{"compound": "niobium molybdenum nitride NbMoN2", "space_group": "P-3m1", "system": "-2% (0001) biaxial strain", "method": "AM05", "V/N [Å³/atom]": 9.9}
{"compound": "tellurium", "space_group": "Pm-3m", "method": "r2SCAN meta-GGA", "density of states within about 0.2 eV of the Fermi energy [states/eV per atom]": 0.557, "mean Fermi velocity ⟨v_F⟩ [10⁵ m/s]": 15.75, "ΔE (vs. P3221 phase) [meV/atom]": 79.41}
{"compound": "potassium bismuth oxide KBiO2", "space_group": "R-3m", "system": "in the unit cell of RbBiO2", "method": "revPBE+D3(BJ)", "electron band mass [m₀]": 0.35}
{"compound": "MnZn2As2O9", "space_group": "I4cm", "method": "PBE+U", "largest atomic spin magnetic moment [μ_B]": 3.560}
{"compound": "scandium aluminum nitride ScAlN2", "space_group": "P3m1", "method": "PET-MAD-S 1.6 (machine-learned potential)", "V/N [Å³/atom]": 12.4}
{"compound": "TaMoP2Cl2", "space_group": "P-6m2", "method": "PBE+D3(BJ)", "V/N [Å³/atom]": 17.3}
{"compound": "NbFeO2Se2", "space_group": "Cmmm", "system": "in the unit cell of AlNbO2Se2", "method": "SCAN", "remark": "doubtful", "density of states within about 0.2 eV of the Fermi energy [states/eV per atom]": 0.307}
{"compound": "zirconium titanium nitride ZrTi3N4", "space_group": "P4/mmm", "method": "PET-OMAD-S (machine-learned potential)", "V/N [Å³/atom]": 10.0}
{"compound": "VWN2Se2", "space_group": "P4/mmm", "system": "+3% biaxial strain in the (001) plane, other dimensions held", "method": "PBE+D3(BJ)", "remark": "doubtful: the average over energy may be far from the value at the Fermi level itself, and can even change the other way", "density of states within about 0.2 eV of the Fermi energy [states/eV per atom]": 0.596, "electron spin polarization in an energy window around E_F [%]": 17.00}
{"compound": "alpha-silicon nitride", "system": "ε_[0001] = -1%, uniaxial", "method": "HSE06@PBE", "calculated band-gap energy [eV]": 6.00, "expt.": "unstrained Si3N4 (P31c): optical gap 5.6 eV (powder, diffuse reflectance edge)"}
{"compound": "rubidium potassium gold oxide Rb3K3Au2O2", "space_group": "P-4m2", "method": "GGA-PBE", "calculated minimum direct band gap [eV]": 0.220}
{"compound": "β-tin Ge", "space_group": "I41/amd", "method": "PW91", "remark": "doubtful: it includes the strain energy of another functional's geometry", "energy with respect to the hexagonal diamond structure [meV/atom]": 223.0}
{"compound": "barium strontium oxide Ba3SrO4", "space_group": "Pm-3m", "system": "ε_[001] = +4.5%, uniaxial", "method": "optB88-vdW", "electron band mass [m₀]": 0.50}
{"compound": "Sc3InN4", "space_group": "C2/m", "system": "-0.5% biaxial strain in the (001) plane", "method": "GGA-PBE", "V/N [Å³/atom]": 11.8}
{"compound": "boron nitride", "system": "ultrathin sheet, isotropic in-plane strain of +2%", "method": "HSE06 hybrid DFT", "calculated minimum direct band gap [eV]": 5.936}
{"compound": "hafnium zirconium titanium oxide HfZr2TiO8", "space_group": "I-4", "system": "ε_[110] = -2%, uniaxial", "method": "GGA-PBEsol", "calculated band-gap energy [eV]": 3.37}
{"compound": "GeSiO4", "space_group": "I4_1md", "method": "SCAN", "electron band mass [m₀]": 0.33}
{"compound": "Co2PtNi", "space_group": "Cmmm", "method": "r2SCAN meta-GGA", "magnetic moment [Bohr magnetons per atom]": 1.25}
{"compound": "magnesium indium aluminum oxide MgInAlO4", "space_group": "R3m", "system": "pressure: 3 GPa", "method": "PBEsol+D3(BJ)", "calculated minimum direct band gap [eV]": 2.724}
{"compound": "GeBi2Sb2S7", "space_group": "P3m1", "method": "DFT-LDA", "calculated band-gap energy [eV]": 0.16}
{"compound": "Al3AsS3", "space_group": "R3m", "method": "GGA-PBEsol", "V/N [Å³/atom]": 19.0}
{"compound": "yttrium niobate", "space_group": "P-4m2", "system": "pressure: 6 GPa", "method": "GW (G0W0 from PBE)", "calculated band-gap energy [eV]": 2.93, "expt.": "YNbO4 (C2/c) at ambient pressure: optical gap 4.3 eV (luminescence excitation spectrum)"}
{"compound": "cadmium mercury zinc telluride Cd2Hg2ZnTe5", "space_group": "Imm2", "method": "SCAN", "remark": "doubtful: the gap is so narrow that the bands may be inverted", "hole conductivity effective mass (directional harmonic mean) [m₀]": 0.055}
{"compound": "Mg2GeSnN4", "space_group": "Pc", "system": "-1% (001) biaxial strain", "method": "PBE+D3(BJ)", "electron band mass [m₀]": 0.20}